When GaTe (P63/mmc) is measured, the smallest direct gap is 1.45 eV (film, optical transmission). PBE0 predicts that h-GaTe has a theoretical band gap of 1.71 eV.